First-principles data

La2PtSiO6 (R-3, #148) was studied in DFT-PBEsol, where its lattice constant a equals 5.686 Å, its cell length c equals 12.83 Å, its ρ_calc equals 8.278 g/cm^3 and its average distance from each atom to its closest neighbor equals 1.965 Å.
Within DFT-PBEsol, the Lu-Pt-In compound LuPtIn2 (P4/mmm, #123) is found to have a formation energy of -0.56 eV/atom.
Within AM05, ZnMnSSe (R3m, #160) (remark: not the ground state) is found to have a D(E) averaged from about 0.2 eV below to about 0.2 eV above EF of 0.160 states/eV per atom, an average electron speed at the Fermi level of 2.772 10⁵ m/s, a spin polarization near the Fermi level of 20.61 % and a maximum site-projected spin moment of 4.350 Bohr magnetons.
Within MACE-MPA-0 (machine-learned potential), the hafnium manganese boride HfMnB (P-62m, #189) is found to have a lowest zone-centre optic mode frequency (negative when imaginary) of 118.4 1/cm.
Within vdW-DF2, InGaN2 (P-4m2) is found to have a lowest zone-centre optic mode frequency (negative when imaginary) of 133.5 1/cm.
the indium aluminum sulfide InAlS3 (R32, #155) was studied in HSE06@PBE, where its calculated smallest direct gap equals 2.424 eV.
Within PBE0@PBE, the gallium aluminum antimonide GaAl2Sb3 (Imm2, #44) is found to have a calculated smallest direct gap of 2.179 eV.
Cd2ZnSeTe2 (P3m1, #156) (ε_biax = +1.5% in the (0001) plane, all other strains zero) was studied in DFT-PBEsol (remark: without LO-TO splitting), where its maximum zone-center phonon frequency (no LO-TO splitting) equals 184 1/cm.
Within Stillinger-Weber (force field), ordered ZnS0.5Se0.5 (P63mc, #186) (+1% (0001) biaxial strain) is found to have a strain energy of 1.708 meV/atom and a mean in-plane stress σ∥ (positive = tensile) of 1.292 GPa.
In2GaAsSb2 (C2/m, #12) (C2 ordering, 50% unlike pairs) was studied in PET-MAD-S 1.6 (machine-learned potential), where its volume equals 24.9 A^3/atom.
Within bond-order (force field), ZnTe (F-43m) (+1.6% biaxial strain in the (001) plane, other dimensions held) is found to have a strain energy of 5.176 meV/atom and a mean in-plane stress σ∥ (positive = tensile) of 1.784 GPa.
A sheet of GeIn2Te4 (-0.75% biaxial strain in its plane) was studied in WC, where its D(E) averaged from about 0.2 eV below to about 0.2 eV above EF equals 0.228 states/eV per atom.
Within PET-OMAD-S (machine-learned potential), the In-Sn compound In3Sn (Cmmm, #65) (remark: doubtful: it relaxed to a cell whose proportions differ from the given one's by over 8%) is found to have a volume of 25.8 A^3/atom.
the lanthanum niobium oxide La3NbO7 (Cmcm, #63) (-1.2% (001) biaxial strain) was studied in PET-OMat-S (machine-learned potential), where its volume equals 15.0 A^3/atom. In experiments on unstrained La3NbO7 (Cmcm), the volume is 15.01 Å³/atom (diffraction).
Within rev-vdW-DF2, PbMgS2 (R3m) (at 1.5 GPa) is found to have a calculated smallest direct gap of 1.633 eV.
Within DFT-PBE, corundum-type dirhodium trioxide is found to have a lattice constant a of 5.176 Å, a cell length c of 14.02 Å, a ρ_calc of 7.774 g/cm^3, an average distance from each atom to its closest neighbor of 2.050 Å, a shortest O–neighbor distance in the first coordination shell of 2.050 Å and a longest O–X distance (X = first-shell neighbor) of 2.084 Å. In experiments on it, a = 5.108, c = 13.81 Å (powder) and the density is 8.2 g/cm³ (rhombohedral).
the Ir-Fe-Pt compound IrFe2Pt (P4/mmm, #123) was studied in DFT-PBE, where its calculated energy gap equals 0.00 eV.
In2Ga3Al3N8 (Pm) (+1% biaxial strain in the (100) plane) was studied in PET-OMAD-S (machine-learned potential), where its volume equals 12.1 A^3/atom.
Within DFT (r2SCAN), the gold gallium oxide AuGaO3 (C2/c, #15) is found to have a calculated energy gap of 1.55 eV.
TiVGe2Si2 (C2, #5) (using the TiTaGe2Si2 cell parameters) was studied in DFT (LDA), where its D(E) averaged from about 0.2 eV below to about 0.2 eV above EF equals 0.398 states/eV per atom.
Cu3Au-type PdCu3 (-3% (001) biaxial strain) was studied in MEAM (force field), where its strain energy equals 10.64 meV/atom and its mean in-plane stress σ∥ (positive = tensile) equals -5.053 GPa.
WSi2 (P6/mmm) was studied in DFT (LDA) (remark: doubtful: it includes the strain energy of another functional's geometry), where its ΔE relative to the MoSi2-type structure equals 703.8 meV/atom.
ordered BaZr0.5Ti0.5O3 (Fm-3m, #225) (at 5 GPa) was studied in DFT (LDA), where its volume equals 12.9 A^3/atom.
Within DFT-PBE, the Na-Y-Zn-In compound NaY2Zn8In (Pmm2, #25) (uniaxial strain ε = +1.6% along [001]) is found to have a calculated energy gap of 0.00 eV.
ordered Sc0.25Ga0.375Al0.375N (Pm, #6) was studied in PET-OMAD-S (machine-learned potential), where its bulk modulus equals 174 GPa.
Within PBE+D3(BJ), the titanium vanadium molybdenum sulfide Ti2VMoS8 (P3m1, #156) is found to have a ρ_calc of 3.930 g/cm^3, an average distance from each atom to its closest neighbor of 2.398 Å, a lattice constant a of 3.222 Å, a cell length c of 23.45 Å and an average distance from the V site to its 6 nearest neighbors of 2.368 Å.
Within DFT-PBEsol, ordered In0.5Ga0.5P (Cm, #8) (at 0.5 GPa) is found to have a lattice constant a of 6.900 Å, a b-axis lattice constant of 11.99 Å, a cell length c of 6.887 Å, a ρ_calc of 4.561 g/cm^3, an average distance from each atom to its closest neighbor of 2.395 Å and a shortest Ga–neighbor distance in the first coordination shell of 2.330 Å.
BaSi2O5 (barium disilicate) (C2/m, #12) was studied in SevenNet-0+D3(BJ) (machine-learned potential), where its bulk modulus equals 136 GPa.
Within DFT (LDA), ordered NiGe0.5Si0.5 (Pmn21, #31) (+1% (001) biaxial strain) is found to have a D(E) averaged from about 0.2 eV below to about 0.2 eV above EF of 0.277 states/eV per atom.
Within EAM (force field), the Ti-Ag compound Ti2Ag (I4/mmm, #139) (ε = +3% along [110], all other strain components zero) (remark: without LO-TO splitting) is found to have a maximum zone-center phonon frequency (no LO-TO splitting) of 232 1/cm.
Within rev-vdW-DF2, ordered W0.5Mo0.5Se0.25Te1.75 (Pm, #6) (uniaxial strain ε = -1.5% along [010]) is found to have a longest Mo–X distance (X = first-shell neighbor) of 2.749 Å and an average Poisson strain of 0.287 %.
Within DFT-PBE, a two-dimensional crystal of CrSBr (chromium thiobromide) (-1.2% in-plane uniaxial strain perpendicular to the shortest lattice vector) is found to have a calculated energy gap of 0.53 eV.